Q: What does r2SCAN+rVV10 give for Ba3Cd2As2S2 in R-3m?
A: The formation energy from the elements is -1.5 eV per atom.

When WO2Cl2 (Cc) is measured, the band gap is 2.8 eV (UV-vis diffuse reflectance).
Task: estimate the hybrid DFT (HSE06) result for tungsten dichloride dioxide in No. 9.
Answer: calculated band gap 3.2 eV

Q: What does the study of doping limits (r2SCAN+rVV10, against HSE06's band edges) give for CdPbS₂ in No. 166?
A: The p-type Fermi level limit above Ev is -0.44 eV and the CBM energy minus n-type Fermi-level pinning energy is 0.38 eV.

Q: What does DFT (r2SCAN) give for a (131)-oriented AlZr₃O surface in No. 63?
A: The surface formation energy is 1.8 J m⁻².

Q: What does r2SCAN+rVV10 give for a (101)-oriented cesium nitrate surface in No. 62?
A: The surface formation energy is 0.2 J m⁻².

In experiments on ZnAl2Se4 (I-4), the band gap is 3.52 eV (13 K, optical energy gap).
Task: estimate the hybrid DFT (HSE06) result for defect chalcopyrite zinc aluminum selenide.
Answer: calculated band gap 3.4 eV

Task: estimate the DFT (r2SCAN) result for a (20-1)-oriented NbBiO₅ surface in No. 9.
Answer: surface formation energy 0.7 J m⁻²

Q: What does DFT (r2SCAN) give for the (001) surface of CoAl in Imma?
A: The surface formation energy is 1.9 J m⁻².

Task: estimate the DFT (r2SCAN) result for SrYPd6B in F-43m.
Answer: modulus of elasticity in shear 34 GPa and Young's modulus E 93 GPa

Q: What does r2SCAN+rVV10 give for GdIn11Ge6Te35Se in P1?
A: The formation energy from the elements is -0.2 eV per atom.

Q: What does DFT (r2SCAN) give for GaRh₄Mg₄Sc in No. 166?
A: The volume per atom is 16 Å3/atom.

Task: estimate the hybrid DFT (HSE06) result for SrCaO2 in I-42d.
Answer: calculated band gap 4.1 eV

Q: What does DFT (r2SCAN) give for Be₂Ga₂V₆O₂₀·H₂O in No. 1?
A: The total magnetic moment per atom is 0.0 Bohr magnetons per atom.

Task: estimate the r2SCAN with spin-orbit coupling, ΔSCF scaled to measurement result for Sr4La5In5Ta2O24 in P-1.
Answer: Bi³⁺ ¹S_0 → ³P_1 absorption energy 3.27 eV

Q: What does DFT (r2SCAN) give for a (100)-oriented Ni₂₀Mo₃B₆ surface in No. 12 (no spin)?
A: The surface formation energy is 2.6 J m⁻².

Task: estimate the DFT (r2SCAN) result for W₃C₂ in No. 157.
Answer: volume per atom 12 Å3/atom

Q: What does DFT (r2SCAN) give for a (116)-oriented CoTcThSi₂ surface in No. 119 (no spin)?
A: The electron work function is 3.9 eV.

Q: What does RPBE give for In₁₅IrSb₁₆ in No. 119 (remark: relaxed again to a volume 9% larger than its try's)?
A: The Ead of C using RPBE is 2.60 eV.

Q: What does hybrid DFT (HSE06) give for Th3SbN3 in P42/mnm?
A: The calculated min. direct gap is 1.26 eV.

Q: What does r2SCAN+rVV10 give for ZnInGa2As3Te in Pc?
A: The total magnetic moment per atom is 0.0 Bohr magnetons per atom.

Task: estimate the DFT (r2SCAN) result for Nb13N16 in Pm-3n.
Answer: K0 283 GPa

Task: estimate the DFT (r2SCAN) result for a (101)-oriented V₃NbC₂ surface in No. 74.
Answer: surface formation energy 2.8 J m⁻²

Q: What does r2SCAN+rVV10 give for Sc4Bi3Sb in Pm-3m?
A: The formation energy from the elements is -0.9 eV per atom.

Q: What does r2SCAN+rVV10 give for Agᵢ in SnMg₂Te₄ in No. 82?
A: The ΔV_rel(Ag_i) is 29.9 Å3 and the change in total magnetization of the cell upon insertion of one Ag atom is 0.00 μ_B.